Calculated properties

KMn3NbO9 (space group Pmn21) by r2SCAN meta-GGA → magnetic moment per atom 0.64 μB per atom
Be3Al (space group P-6m2) by PET-OMAD-S (machine-learned potential) (remark: doubtful: it relaxed to a cell whose proportions differ from the given one's by over 8%) → enthalpy of formation 0.31 eV/atom
rock-salt KBr (space group Fm-3m) by GW (G0W0@LDA) → calculated energy gap 6.94 eV; vs measured: band gap = 7.5 eV (NaCl structure, approximate value)
BP (boron phosphide) (space group Fmm2) by rVV10 → atomic volume 17.0 Å^3/atom; vs measured: BP (F-43m): volume = 11.68 Å³/atom (diffraction)
VReS2Se2, sheet by PBEsol+SOC (remark: doubtful) → ionization potential (IP) 5.73 eV
Au (space group Im-3m) by TPSS (remark: doubtful) → electronic density of states near the Fermi level (within about 0.2 eV) 0.283 states/eV per atom
MoSSe (space group P-3m1) by PBE+D3(BJ) → calculated energy gap 0.55 eV; vs measured: MoSSe (P3m1): optical gap = 1.78 eV (film, 1 layer, 0 K, photoluminescence of the neutral exciton)
ordered Si0.5Ge2.5P4 (space group Pm) by LAK (remark: doubtful: it includes the strain energy of another functional's geometry) → enthalpy of formation 0.23 eV/atom
Ba2PbSnO6 (space group P4/mmm) by WC → calculated energy gap 0.00 eV
InC (space group Fm-3m), lattice parameters set to InN values by DFT-LDA → calculated energy gap 0.00 eV
NaZnHF2 (space group Pmmm) by SevenNet-0 (machine-learned potential) → atomic volume 11.4 Å^3/atom
WO3 (space group Cmcm), +1.5% shear strain between [001] and [100] by DFT (PBE) (remark: without LO-TO splitting) → maximum zone-center phonon frequency (no LO-TO splitting) 968 cm^-1
CrMoB8 (space group C2/m) by DFT (PBEsol) → atomic volume 7.9 Å^3/atom
ordered PbSe0.5Te0.5 (space group P4/mmm) by MACE-MPA-0 (machine-learned potential) → atomic volume 33.0 Å^3/atom
B2 ScAg (space group Pm-3m) by optB88-vdW → calculated energy gap 0.00 eV
Cu7Zn (space group P2/m), under biaxial strain of +1.6% in the (001) plane, other dimensions fixed by DFT (PBE) → nearest-neighbor distance averaged over all atoms 2.588 Å, shortest Cu nearest-neighbour distance 2.575 Å, maximum first-shell Cu–neighbour separation r_max 2.644 Å
PdNi6AgIn4 (space group Pmm2) by DFT (PBE) → maximum first-shell In–neighbour separation r_max 3.058 Å
Mg3Zn5O8 (space group Pm) by PW91 → conduction-band effective mass 0.25 mₑ
GaAl2PAs2 (space group P3m1) by DFT-LDA → enthalpy of formation -0.47 eV/atom
TaNb2C3 (space group P-6m2), ε_biax = +2.4% in the (0001) plane by r2SCAN meta-GGA → electronic density of states near the Fermi level (within about 0.4 eV) 0.423 states/eV per atom
HfTa3C4 (space group Pm-3m) by AM05 → enthalpy of formation -0.79 eV/atom
hexagonal germanium dioxide, ε_biax = -1.2% in the (0001) plane by DFT (PBE) → atomic volume 13.9 Å^3/atom; vs measured: unstrained GeO2 (P3121): volume = 13.54 Å³/atom (298 K, diffraction)
Ni3BGe (space group I4/mcm) by DFT (PBE) → magnetic moment per atom 0.00 μB per atom
LuMn2AlAs (space group I4mm) by SevenNet-0 (machine-learned potential) → atomic volume 16.2 Å^3/atom